First-principles data

GeBi2Te4, Pb substituting for Bi in a sheet, under +1% of biaxial strain in its plane, 1 in 8 | PW91 (remark: doubtful: the k-mesh, or the interpolation on it, may be too coarse) | E_vac − EF: 5.28 eV
Sn3SiGeC3 (P3m1), 2D sheet, 2 layers | rev-vdW-DF2 (remark: doubtful) | E_vac − EF: 4.24 eV
MgIn5 (P-62m), (10-10) surface, 5.0 Å film | DFT (PBE) | E_vac − EF: 4.00 eV
FeCoNi (P2/m), (001) surface, 18.4 Å film | DFT (PBE) | E_vac − EF: 4.93 eV
PdZnAl4 (I422), (100) surface, 12.4 Å film | DFT-LDA | E_vac − EF: 4.48 eV
Mo2N (R-3m), (11-20) surface, 4.4 Å film | r2SCAN meta-GGA | E_vac − EF: 3.93 eV; vs experimental value: Mo2N (phase not stated): work function 5.33 eV
BP, neutral B vacancy in a sheet, 32-atom cell | DFT (PBE) | E_vac − EF: 5.30 eV
fcc Ni, (110) surface, 11.2 Å film | DFT (PBEsol) | E_vac − EF: 4.18 eV; vs experimental value: work function 5.04 eV (fcc, single crystal, (110) face, photoemission)
Mg2NiZnSn2 (R3m), (11-20) surface, 6.5 Å film | DFT (PBEsol) | E_vac − EF: 4.16 eV
AgInTe2 (R-3m), (11-20) surface, 8.4 Å film | r2SCAN meta-GGA | E_vac − EF: 4.80 eV
CV2 (Pbcn), (010) surface, 11.4 Å film | DFT-LDA | E_vac − EF: 3.86 eV
Co, (0001)-oriented slab, about 10 Å thick, with Pd for the outermost Co | DFT-LDA | E_vac − EF: 5.41 eV
WSiC2 (R3m), (11-20) surface, 9.3 Å film | PBE+rVV10L | E_vac − EF: 4.71 eV
Ge2SiC (R3m), (11-20) surface, 8.8 Å film | DFT-LDA | E_vac − EF: 4.78 eV
YSb, (001)-oriented slab, about 12 Å thick, with Sc for the outermost Y | DFT (PBE) | E_vac − EF: 4.25 eV
B20-type MnGe, (001) surface, 7.1 Å film | DFT (PBE) | E_vac − EF: 4.35 eV
TiSi (Cmmm), (100) surface, 3.6 Å film | DFT (PBEsol) | E_vac − EF: 3.79 eV
CuPt-type InGaP2, (11-20) surface, 6.0 Å film | DFT (PBEsol) | E_vac − EF: 4.85 eV
Be3Mn (Pm-3m), (111) surface, 5.6 Å film | DFT-LDA (remark: doubtful) | E_vac − EF: 5.31 eV
HfZrTiN3 (Imm2), (010) surface, 9.0 Å film | DFT (PBE) | E_vac − EF: 2.35 eV
rhombohedral graphite (C) (R-3m), sheet, 1 layer | r²SCAN+rVV10 (remark: doubtful) | E_vac − EF: 4.28 eV; vs experimental value: C (P63/mmc): work function 4.8 eV (film, 7 layers, Kelvin probe force microscopy in ultra-high vacuum)
Pt2GeSi, (100)-oriented slab, about 7 Å thick (on the ordered crystal's own axes), with Pd for the outermost Ge | RPBE | E_vac − EF: 4.65 eV
HfZrCN (P3m1), (11-20) surface, 9.6 Å film | DFT (PBE) | E_vac − EF: 3.49 eV
Sb3In2 (P-3m1), (10-11) surface, 7.1 Å film | DFT (PBE) | E_vac − EF: 4.05 eV
Ni2InSb (Pmn2_1), (100) surface, 7.6 Å film | DFT (PBE) | E_vac − EF: 4.36 eV
MnSnGe (P4/nmm), (100) surface, 8.6 Å film | WC (remark: not the ground state) | E_vac − EF: 4.36 eV
PdNiGe2 (Pmc2_1), (010) surface, 12.0 Å film | r2SCAN meta-GGA | E_vac − EF: 4.25 eV
tetragonal MoB, (110) surface, 6.5 Å film | DFT-LDA | E_vac − EF: 4.97 eV
WMoSi4, (100)-oriented slab, about 8 Å thick ({001} on the underlying tetragonal axes) | DFT (PBE) | E_vac − EF: 4.48 eV
CuNiAl (I4mm), (100) surface, 7.4 Å film | DFT (PBE) | E_vac − EF: 4.37 eV
BaMn2P2 (I4/mmm), (101) surface, 3.6 Å film | vdW-DF-C09 | E_vac − EF: 3.72 eV
hcp Sc (P6_3/mmc), (0001) surface, 15.3 Å film | DFT (PBEsol) | E_vac − EF: 3.55 eV; vs experimental value: Sc (P63/mmc): work function 3.6 eV